Computed values

zinc aluminum niobium nitride (Zn₂AlNbN₄) (I-4, tetragonal) by r²SCANh => calculated band gap 3.81 eV
rubidium bismuth vanadium oxide (Rb₃BiV₂O₈) (P-3m1, trigonal) by HSE06 => calculated band gap 4.59 eV
ThOF₂ (Pm, monoclinic) by HSE06 => calculated band gap 7.11 eV
thallium gold selenide (TlAuSe) (P6₃/mmc, hexagonal) by HSE06 => calculated band gap 0.00 eV
silver aluminum telluride (AgAl₃Te₅) (Cc, monoclinic), ISPIN = 1 by r2SCAN => calculated band gap 1.59 eV
barium osmium oxide (BaOs₂O₆) (Fm-3m, cubic) by r2SCAN => calculated band gap 0.45 eV
potassium cobalt chloride (KCoCl₄) (F222, orthorhombic) by r²SCAN+U => calculated band gap 1.69 eV
Ba₂SnOS₃ (Ama2, orthorhombic) by HSE06 => calculated band gap 3.02 eV
MnSiTe₂ (Pmn2₁, orthorhombic) by r²SCAN+rVV10 => calculated band gap 0.00 eV
SrScCl5 (I4/mmm) by r2SCAN => calculated band gap 4.45 eV
lanthanum copper rhenium oxide (La₄Cu₃ReO₁₂) (Pmmn, orthorhombic) by r2SCAN => calculated band gap 0.25 eV
intermetallic Na₂ScAgBi₂ (P-4m2, tetragonal) by HSE06 => calculated band gap 1.24 eV
Cd13Sb10 (P1) by HSE06 => calculated band gap 0.72 eV
Gd4Co3Al5 (R-3m) by r2SCAN => calculated band gap 0.00 eV
BaSi(BO₃)₂ (R-3, rhombohedral) by DD-r²SCANH with spin-orbit coupling => calculated band gap 8.59 eV
BiSeI (Pnma, orthorhombic) by HSE06 => calculated band gap 2.19 eV [expt.: band gap 1.3 eV (experimental value quoted from Springer Materials)]